compound; space group; system; experiment; functional; result
ZnSnP2; Cm; -; ZnSnP2 (sphalerite, F-43m): electronic permittivity = 8.3; DFT (r2SCAN); electronic contribution to the dielectric constant from r2SCAN 10.81
VSbO5; P2_1, #4; -; -; r2SCAN+U+rVV10; "density 4.08 g cm⁻³; energy above the convex hull of competing phases 10 meV per atom"
W3Al; P4/nmm, #129; -; -; DFT-PBEsol; V/N 15.4 Å³/atom
La2GdHfO5N; Cmc21; -; -; DFT (r2SCAN); "density 7.38 g cm⁻³; energy above the convex hull of competing phases 66 meV per atom; cohesive energy per atom 7.06 eV per atom"
Nb5MoTe4; Cmmm, #65; pair: Mo Nb; -; a learned potential, in random cells that it relaxed and DFT didn't; MLIP ordering energy (MLIP-relaxed cells, no DFT relaxation) 21 meV per atom
Ru14B9(10-11) slab; P-6, #174; -; -; DFT (r2SCAN); surface energy σ 3.14 J/m^2
CoNi2Al3Si4(110) slab; I4/mmm, #139; non-spin-polarized; -; DFT (r2SCAN); electron work function 4.32 eV
Sr2CdWO6; P2_1/c, #14; -; -; a hybrid's calculation of manganese's light (HSE06 ΔSCF on r2SCAN+U's structure, scaled to measurement); luminescence energy of divalent manganese 1.8 eV
CsTa3O6; P6_3/mcm, #193; -; -; DFT (r2SCAN); V/N 17.1 Å³/atom
CoGe2O6; P4_2/mnm, #136; -; -; DFT (r2SCAN); "maximum on-site magnetic moment 0.74 μB; volume magnetization μ0M 0.00 T; ferromagnetic stabilization energy relative to the lowest competing magnetic order -8 meV per magnetic atom"
Ag11Be2Al11Te24; C2, #5; -; -; HSEsol; calculated energy gap 2.11 eV
Na2AgSb; Cmcm, #63; -; volume = 26.50 Å³/atom (diffraction); r2SCAN+rVV10; V/N 25.5 Å³/atom
TiMo3N3; Pm-3m, #221; -; -; DFT (r2SCAN); bulk elastic modulus 329 GPa
NiScAlO4; P4_122, #91; -; -; r2SCAN+U; bulk elastic modulus 200 GPa
Ba5PtAuAl18; Cm, #8; -; -; DFT (r2SCAN); "rigidity modulus 38 GPa; Young's modulus (Y) 94 GPa"
Ba6PdTi23O54; Pm; -; -; DFT (r2SCAN); net magnetization 0.00 μB per atom